First-principles data

crystal; symmetry; case; method; remark; result; experiment
Hf3AsPS3; P-6, #174; -; optB88-vdW; -; E_f -1.29 eV per atom; -
γ-gallium selenide; R3m, #160; freestanding sheet, number of layers: 1; HSE06@PBE; -; calculated electronic band gap 2.91 eV; GaSe (R3m): band gap 2.3 eV (film, doped, 3 layers, 77 K, Scanning tunnelling spectroscopy)
B2 CoAl; Pm-3m; (110) surface, 9.9 Å film; DFT-PBEsol; -; work function φ 4.96 eV; -
InGaNSb; R3m, #160; -; MACE-MPA-0 (machine-learned potential); -; mean atomic volume 22.2 Å³ per atom; -
ZrSSe; Cm, #8; freestanding sheet, 2L; rVV10; -; calculated electronic band gap 0.73 eV; ZrSSe (P-3m1): band gap 1.46 eV (single crystal, n-type, approximate)
PbHgS2 (11-20); R3m, #160; 4.1 Å thick film; MACE-MPA-0 (machine-learned potential); -; γ_surf 0.12 J m⁻²; -
AgP2 (silver diphosphide); P2_1/c, #14; (001) slab, 14.5 Å thick film; DFT-PBE; -; conduction band minimum below the vacuum level 4.88 eV; -
SnGeS3Se; C2/m; -; DFT-HSE06; -; calculated electronic band gap 0.81 eV; -
α-quartz SiO2; P3121; -; DFT-r2SCAN; -; mean atomic volume 12.6 Å³ per atom; volume 12.57 Å³/atom (diffraction)
RuCo2IrSi8; Cmmm; -; DFT-PBEsol; -; mean atomic volume 13.7 Å³ per atom; -
SrCeO3 (strontium cerate); P3m1, #156; -; DFT-PBE; doubtful: it includes the strain energy of another functional's geometry; E_f -3.07 eV per atom; SrCeO3 (Pnma): formation enthalpy -3.497 eV/atom (298.15 K, solution calorimetry in HCl + KI)
Bi2Sb2Se3Te3; Pm, #6; freestanding sheet, 2L; DFT (LDA); doubtful; VBM depth below vacuum 5.32 eV; -
Cd5S2Se2Te (100); I-4m2, #119; 4.3 Å thick film; HSEsol; -; conduction band minimum below the vacuum level 3.58 eV; -
GeSiO4 (010); Cmmm, #65; 6.2 Å thick film; rev-vdW-DF2; doubtful: it includes the strain energy of another functional's geometry; γ_surf 1.08 J m⁻²; -
Ruddlesden–Popper KLaTiO4 (100); -; 5.7 Å thick film; DFT-PBEsol; -; conduction band minimum below the vacuum level 1.91 eV; -
4H-SnS2; P63mc; sheet, 3 layers; PBE+D3(BJ); doubtful; VBM depth below vacuum 6.65 eV; SnS2 (P-3m1): ionisation energy 6.44 eV (single crystal, 300 K, slight surface contamination, possible band bending, XPS)
Sc7AlN8; Cmmm; Mn substituting for Sc (site 3 of 3), 1 in 14; DFT (LDA); -; "lattice constant a 6.202 angstrom; b 17.38 angstrom; length of lattice vector c 3.098 angstrom; ⟨d_NN⟩ (dopant site, 6-fold coordination) 2.144 angstrom; ΔV_atom/V_atom -1.613 %"; -
ZrTiN; Cmmm; (100) surface, 10.4 Å film; r2SCAN+SOC; -; work function φ 3.62 eV; -
CsYHgSe3 (110); Cmcm, #63; 4.1 Å thick film; HSE06@PBE; -; VBM depth below vacuum 5.43 eV; -
Ga8PAs7; Pm, #6; -; DFT-PBEsol; -; "lattice constant a 6.872 angstrom; b 3.975 angstrom; length of lattice vector c 13.09 angstrom; lattice parameter β (conventional cell) 90.00 degrees"; -
La2CuO4 (lanthanum cuprate); Cmce, #64; neutral lanthanum vacancy, simulation box of 28 atoms; DFT-PBE; -; "mean outward relaxation of the nearest neighbours around the defect 0.272 angstrom; maximum atomic displacement in the host lattice 0.610 angstrom"; -
In2Ga2AlSb5; Cm, #8; tin at the indium position (site 2 of 2), sublattice concentration 1/6; DFT-PBE; -; energy of substitution 0.64 eV; -
Ru2FeSn; Fm-3m; (110) surface, 8.7 Å film; DFT-r2SCAN; doubtful; work function φ 4.48 eV; -
Bi3SbSe2STe3; Cm, #8; -; PBE+D3; -; "harmonic mean of the directional hole effective masses 0.150 m_0; mixing enthalpy with respect to Cm Bi3SbS3Te3 and Cm Bi3SbSe3Te3 2.867 meV per atom"; -
VW2Si6; Immm; (110) surface, 8.8 Å film; WC; -; near-Fermi-level density of states (DOS, window half-width ≈ 0.2 eV) 0.554 states/eV per atom; -
Al4P3As (11-20); R3m, #160; 9.8 Å thick film; DFT-HSE06; -; calculated E_g (direct) 1.869 eV; -
BaTe (barium telluride); -; (110) slab, thickness ≈ 10 Å; HSE06@PBE; -; calculated E_g (direct) 2.483 eV; -
Li2TaNbO6; R3, #146; tungsten at the niobium position, sublattice concentration 1/4; DFT-PBEsol; -; "lattice constant a 5.141 angstrom; length of lattice vector c 13.75 angstrom; ⟨d_NN⟩ (dopant site, 6-fold coordination) 1.940 angstrom; ΔV_atom/V_atom -0.154 %"; -
GeSiCSn; R3m, #160; -; DFT-PBEsol; doubtful: it includes the strain energy of another functional's geometry; E_f 0.37 eV per atom; -
ZrRuP; Pnma; O substituting for P, 25% O; DFT-PBEsol; -; "lattice constant a 6.498 angstrom; b 3.778 angstrom; length of lattice vector c 7.211 angstrom; ⟨d_NN⟩ (dopant site, 9-fold coordination) 2.627 angstrom; ΔV_atom/V_atom -1.453 %"; -
Ga6BiPO14; R3m, #160; -; SevenNet-0 (machine-learned potential); -; E_f -1.67 eV per atom; -
Ga4TeSe3; P3m1, #156; -; r2SCAN+D3(BJ); -; "calculated largest eigenvalue gap in the neighborhood of the Fermi level 0.834 eV; calculated HOMO-LUMO gap 0.834 eV"; -